MgS (magnesium sulfide) in P63mc, hexagonal | PET-MAD-S 1.6 (machine-learned potential) | average volume per atom: 23 Å³/atom; vs experiment: MgS (Fm-3m): volume = 17.61 Å³/atom (diffraction)
HfTa2NbN4 in P2/m | PW91 | density of states within about 0.2 eV of the Fermi energy: 0.384 states/eV per atom
TaNb3Te8 in P2/m | LDA (VWN) | computed bandgap energy: 0.0 eV
ordered Ga0.25Al0.75S in I-42m, tetragonal | rev-vdW-DF2 | average volume per atom: 21 Å³/atom
YAlO3 in R32, -2% biaxial strain in the (0001) plane | MACE-MPA-0 (machine-learned potential) | energy difference ΔE with respect to the unstrained lattice: 10.13 meV atom⁻¹ | average in-plane stress (σxx + σyy)/2 (tensile > 0): -7.039 GPa
Cd2CrMoO8 in I-4m2, tetragonal | PBE (remark: doubtful) | direction-averaged hole mass mh (harmonic mean): 3.958 m_0
Ru4Pd3 in R3, rhombohedral, at 10 GPa | CHGNet 0.3.0 (machine-learned potential) | average volume per atom: 14 Å³/atom
Mo4SSe6Te in Pm, monoclinic, +3% uniaxial strain along [010] | LDA | energy difference ΔE with respect to the unstrained lattice: 9.141 meV atom⁻¹ | σ (uniaxial, tension positive): 4.763 GPa
CsCl-type RhMg | MACE-MPA-0 (machine-learned potential) | Voigt–Reuss–Hill shear modulus: 57.23 GPa | polycrystalline Young's modulus (Hill): 145.7 GPa | elastic stiffness constant C11: 162.8 GPa | elastic stiffness constant C12: 78.61 GPa | elastic stiffness constant C44: 70.28 GPa | Poisson's ratio (Voigt–Reuss–Hill average): 0.273
orthorhombic tridymite (silica) in C2221, orthorhombic, +2% biaxial strain in the (001) plane, other dimensions held | PBEsol | computed Eg (direct): 5.548 eV; vs experiment: unstrained SiO2 (P42/mnm): optical gap = 8.75 eV (single crystal, 290 K, optical absorption threshold)
CoCu2Ni in Cmmm, orthorhombic | PBE | average volume per atom: 11 Å³/atom
ZrCl4 (zirconium tetrachloride) in P2/c, monoclinic | vdW-DF-cx (remark: doubtful) | direction-averaged hole mass mh (harmonic mean): 2.323 m_0
TaVO4 in P21/c, monoclinic | RPBE | formation energy: -2.6 eV atom⁻¹
Zn3CTe in Pmmm, orthorhombic, at 8 GPa | LDA | a: 3.228 angstrom | length of lattice vector b: 3.761 angstrom | cell parameter along the c axis: 6.257 angstrom | D_calc: 7.339 g/cm³ | nearest-neighbor distance averaged over all atoms: 2.105 angstrom | shortest Te nearest-neighbour distance: 2.628 angstrom
ordered In0.5Ga1.5O3 in Cm, monoclinic, +1% biaxial strain in the (001) plane | PBE | energy difference ΔE with respect to the unstrained lattice: 1.858 meV atom⁻¹ | average in-plane stress (σxx + σyy)/2 (tensile > 0): 2.752 GPa
4H-Cu in P63/mmc, +1.5% uniaxial strain along [11-20], other dimensions held | PET-OMat-S (machine-learned potential) (remark: without LO-TO splitting) | maximum zone-center phonon frequency (no LO-TO splitting): 240 cm-1